Calculated properties

According to LDA, a sheet of PdTa2S3Se3 (Cm) (1 layer) has an electronic density of states near the Fermi level (within about 0.2 eV) of 0.149 states/eV per atom.
At the PBE level, GaAlN2 (010) (Cm) (7.9 Å thick layer) shows an electron affinity of 3.61 eV.
According to RPBE, B2 MoW (Pm-3m) has an electronic density of states near the Fermi level (within about 0.4 eV) of 0.523 states/eV per atom.
According to LDA, Bi2O2Se (I4/mmm) (remark: doubtful: it includes the strain energy of another functional's geometry) has a ΔHf of -1.21 eV atom⁻¹. In the lab, Bi2O2Se (I4/mmm) shows a formation enthalpy of -437.7 kJ/mol (298 K, temperature dependence of measured decomposition pressure).
According to PBEsol, Sr2PdO3 (001) (Immm) (12.7 Å thick layer) has an electron affinity of 2.59 eV.
At the revPBE level, delafossite copper indium oxide (11-20) (6.6 Å thick layer) shows an electron affinity of 3.98 eV.
According to PBEsol, the neutral Ta self-interstitial in TaNbC (P3m1) (27-atom simulation cell) has an electronic density of states near the Fermi level (within about 0.4 eV) of 0.388 states/eV per atom.
At the PBEsol level, Al6P4SbAs (010) (Cm) (17.9 Å thick layer) shows a γ_surf of 0.97 J/m^2.
According to r2SCAN+D3(BJ), a two-dimensional crystal of Ga2SeS (remark: doubtful) has an IP of 6.15 eV.
According to revPBE, the (010) surface of CdZn2O3 (Imm2) (20.4 Å film) has an IP of 5.92 eV.
At the LDA level, a Zn-on-Ga substitution (site 2 of 5) in Ga5AlP4As2 (P3m1) (doped with 20% zinc) shows a computed largest energy gap near the Fermi level of 0.572 eV and a computed energy separation between the highest filled and lowest empty states of 0.000 eV.
According to PBEsol, sodium hydride (Fm-3m) has a Voigt–Reuss–Hill shear modulus of 20.39 GPa, a polycrystalline Young's modulus (Hill) of 47.72 GPa, an elastic constant C11 of 47.68 GPa, an elastic constant C12 of 12.31 GPa, an elastic constant C44 of 22.43 GPa and a Poisson's ratio (Hill) of 0.170.